Rb3TaO8 in I-42m, +1.2% uniaxial strain along [100] by r2SCAN => volume 16.9 Å³/atom [experimental value: unstrained Rb3TaO8 (I-42m): volume = 16.76 Å³/atom (diffraction)]
Sn₂Ge₃Si₇ in Cm, No. 8 by r2SCAN => volume 22.8 Å³/atom